Q: What does HSE06 give for Y4(P2Se6)3 [P321]?
A: The computed fundamental gap including spin–orbit effects is 2.25 eV, the crystal density is 3.57 g/cm³ and the formation energy with respect to competing phases is 23 meV per atom.

Q: What does r2SCAN give for the (10-13) surface of V2W4B2C5 [P-6m2]?
A: The surface formation energy is 3.36 J/m².

Q: What does r²SCAN+rVV10 give for NbMo2O8F [P21/m]?
A: The magnetization M is 0.00 μB/atom.

Q: What does r2SCAN give for BeRh2O4 [Fd-3m]?
A: The formation enthalpy is -1.37 eV/atom.

Measurements on K2Sn2O3 (R-3m) find a volume of 21.28 Å³/atom (diffraction).
Task: estimate the HSE06 result for cubic K2Sn2O3.
Answer: atomic volume 21.3 Å³ per atom

Q: What does r²SCAN with independent particles and HSE06's gap, where absorption reaches 1 per μm give for Zn2NiO4 [P4122] (gap: HSE06, wavelength: 589, thickness: 500) (remark: by direct transitions alone, 0.12 eV above the indirect gap)?
A: The E(α = 1 μm⁻¹) is 2.33 eV.

Q: What does r2SCAN give for KGd(CO3)2 [C2/c]?
A: The B_0 is 57 GPa.

Task: estimate the band alignment in G0W0 (on r²SCAN's bands) result for a (001)-oriented Sr2AlO3I surface [P4/nmm].
Answer: E_vac − E_VBM (G0W0, lowest-energy surface) 7.76 eV and electron affinity χ of the lowest-energy surface from G_0W_0 2.57 eV

Task: estimate the HSE06 result for Tl2ZnSiS4 [I-4].
Answer: computed smallest direct band-gap energy E_g,dir 3.05 eV

Task: estimate the r²SCAN+rVV10 result for KSr2Cr4P4 [I4mm].
Answer: magnetization M 0.00 μB/atom

Task: estimate the r2SCAN result for Y3Pd4 [R-3].
Answer: modulus of rigidity (G) 26 GPa and Young's modulus (Y) 72 GPa

Q: What does r2SCAN give for TaWSi3P [Amm2]?
A: The crystal density is 9.62 g/cm³, the formation energy with respect to competing phases is 171 meV per atom, the cohesive energy is 5.88 eV/atom and the total DOS at the Fermi energy is 0.30 per eV per atom.